DFT results

Crystal & Space group & Theory & Average volume per atom [Å³ per atom] & experimental value \\
\hline
CuCrO4 & C2/c & r²SCAN+U+rVV10 & 12 & - \\
HfIr$_{2}$O$_{12}$Sr$_{4}$Ta & #2 & DFT (r2SCAN) & 13 & - \\
InAlP2 & Pmc21 & DFT (r2SCAN) & 23 & - \\
N$_{2}$PtZr$_{2}$ & #164 & DFT (r2SCAN) & 15 & - \\
BeBr$_{6}$Pt & #20 & DFT (r2SCAN) & 34 & - \\
B$_{12}$C$_{2}$Zn & #74 & DFT (r2SCAN) & 7 & - \\
Li$_{4}$O$_{5}$Te & #2 & DFT (r2SCAN) & 9 & volume 9.12 Å³/atom (diffraction) \\
BeO$_{48}$Si$_{21}$V$_{2}$ & #5 & r²SCAN+rVV10 & 12 & - \\
SrInI2F & P4/nmm & optB86b-vdW & 30 & - \\
Gd(C2H3O2)2(HCO2)·2H2O & P21/m & r²SCAN+rVV10 & 9 & volume 9.88 Å³/atom (100 K, diffraction) \\
AlMn$_{9}$ & #4 & DFT (r2SCAN) & 14 & - \\
Ba2Sr2O(O2)3 & Pmma & r²SCAN+rVV10 & 17 & - \\